Calculated properties

Crystal & Space group & System & Method & Remark & Result & lab value \\
\hline
rhombohedral BaCaPCl & No. 160 & - & DFT-r2SCAN & - & mean electron effective mass 0.51 m_e & - \\
tetragonal CaZn₂Al₂ & No. 123 & - & DFT (LDA) & - & formation energy -0.31 eV/atom & - \\
rhombohedral Ga₅PAs₃Sb & No. 160 & +2.25% [112̄0] uniaxial strain & PET-OMat-S (machine-learned potential) & - & volume 24.7 Å³/atom & - \\
Pb2SiO4 & I4/mmm & - & LDA (VWN) & - & hole mass (harmonic mean over directions) 0.834 m_e & - \\
orthorhombic Mo₃Ni & No. 65 & - & MACE-MPA-0 (machine-learned potential) & without LO-TO splitting & highest zone-center phonon frequency 198 cm-1 & - \\
Sr2CuN2 & I4/mmm & - & PET-MAD-S 1.6 (machine-learned potential) & without LO-TO splitting & highest zone-center phonon frequency 667 cm-1 & - \\
NbW & Cmmm & at 5 GPa & SevenNet-l3i5 (machine-learned potential) & - & volume 16.7 Å³/atom & - \\
In₂Te₅(I) & - & - & PET-OMat-S+D3(BJ) (machine-learned potential) & without LO-TO splitting & highest zone-center phonon frequency 195 cm-1 & - \\
θ-TaN & P-6m2 & -0.75% biaxial strain in the (10-10) plane & MS-B86bl & - & volume 10.7 Å³/atom & unstrained TaN (P-6m2): volume = 10.78 Å³/atom (diffraction) \\
rhombohedral LiIrSe₂ & No. 166 & - & BEEF-vdW & doubtful & mean electron effective mass 0.35 m_e & - \\
Cd4SnSiO8 & I-4 & on the lattice of Zn4SnSiO8 & DFT-HSE06 & - & calculated band gap 2.37 eV & - \\
AgMnO2 & C2/m & - & DFT-HSE06 & not the ground state & net magnetic moment 1.00 μB/atom & - \\
LaAg2Zn & R-3m & - & DFT-HSE06 & - & calculated band gap 0.00 eV & - \\
rhombohedral BaZn₂Sn & No. 166 & - & DFT-PBEsol & without LO-TO splitting & highest zone-center phonon frequency 156 cm-1 & - \\
tetragonal LaAgGa₂Al & No. 119 & - & DFT-PBEsol & - & elastic constant C33 154.3 GPa; elastic constant C44 64.56 GPa; Drude plasma energy (mean over directions) 3.853 eV; Drude plasma energy (in the basal plane) 4.258 eV; Drude plasma energy (along c) 2.876 eV; resistivity times mean free path, ρλ (mean over directions) 23.06 10⁻¹⁶ Ω m² & - \\
tetragonal LuMo₅ & No. 123 & +1% [100] uniaxial strain & HSE12+SOC & - & density of states within about 0.2 eV of the Fermi level 0.573 states/eV per atom; energy relative to the unstrained cell 1.614 meV/atom; uniaxial stress, positive in tension 3.100 GPa & - \\
In2AgZn & P4mm & - & vdW-DF2 & - & density of states within about 0.2 eV of the Fermi level 0.518 states/eV per atom & - \\
cubic SrAlF₆ & No. 225 & - & WC & - & lowest optical phonon at the zone centre (negative if imaginary) 19.42 cm⁻¹ & - \\
monoclinic Ba₂CaMgZn₂Se₆ & No. 12 & - & DFT (LDA) & - & formation energy -1.55 eV/atom & - \\
orthorhombic In₂Al₂As₃Bi & No. 25 & - & DFT-r2SCAN & - & density 5.378 g/cm³; mean distance to the nearest neighbour 2.564 Å; lattice constant a 4.253 Å; lattice constant b 4.287 Å; lattice constant c 12.15 Å; mean distance from the Bi site to its 4 nearest neighbours 2.767 Å & - \\
hexagonal SrCuSi & No. 187 & - & DFT-r2SCAN & - & phonon-limited resistivity at 300 K 18.0 μΩ cm & - \\
BaGe2Sn3 & P6/mmm & - & optB88-vdW & - & formation energy -0.19 eV/atom & - \\
orthorhombic LiInS₂ & No. 31 & - & DFT-PBEsol & - & shear modulus (Hill average) 14.43 GPa; Young's modulus (Hill average) 38.07 GPa; Poisson's ratio (Hill average) 0.319; longitudinal speed of sound in a polycrystal 3.981 km/s; transverse speed of sound in a polycrystal 2.052 km/s & - \\
rhombohedral ordered Mg₀.₄Cd₀.₆Se & No. 166 & under +5.4% shear between [11̄00] and [112̄0] & DFT-HSE06 & - & calculated smallest direct gap 1.394 eV; energy relative to the unstrained cell 7.474 meV/atom; shear stress 2.012 GPa & - \\
CaAg4P2 & Cmmm & at 5 GPa & DFT-r2SCAN & - & lattice constant a 4.068 Å; lattice constant b 14.85 Å; lattice constant c 4.046 Å; density 7.248 g/cm³; mean distance to the nearest neighbour 2.536 Å; shortest distance from Ag to its first shell of neighbours 2.569 Å & - \\
4H-Ge & P63/mmc & +3.6% biaxial strain in the (11-20) plane & DFT (LDA) & without LO-TO splitting & highest zone-center phonon frequency 273 cm-1 & unstrained Ge (diamond, Fd-3m): highest zone-centre phonon = 300.7 cm⁻¹ (single crystal, 298 K, Raman scattering) \\
B2 PdAl & Pm-3m & - & DFT-r2SCAN & - & formation energy -0.90 eV/atom & PdAl (phase not stated): formation enthalpy = -39 kcal/mol (298 K) \\
tetragonal Ti₃W₅ & No. 119 & - & DFT-r2SCAN & - & phonon-limited resistivity at 300 K 24.0 μΩ cm & - \\
CaMo2O5 & P21/m & +3% biaxial strain in the (100) plane & r2SCAN+SOC & - & calculated band gap 0.00 eV & - \\
AlB2-type TiB₂ & - & - & DFT-r2SCAN & - & volume 8.5 Å³/atom & volume = 8.55 Å³/atom (diffraction) \\
tetragonal ordered IrGa₀.₅Al₀.₅ & No. 123 & - & vdW-DF-cx & - & lowest optical phonon at the zone centre (negative if imaginary) 90.00 cm⁻¹ & - \\
triclinic MgCdGe₂P₃As & No. 1 & - & SevenNet-l3i5+D3(BJ) (machine-learned potential) & - & shear modulus (Hill average) 22.83 GPa; Young's modulus (Hill average) 61.61 GPa; highest zone-centre vibration of the computed cell 363.7 cm⁻¹; energy of mixing from Cd2Ge2P3As and Mg2Ge2P3As in the C2 structure 0.686 meV/atom; Poisson's ratio (Hill average) 0.349; longitudinal speed of sound in a polycrystal 4.896 km/s & - \\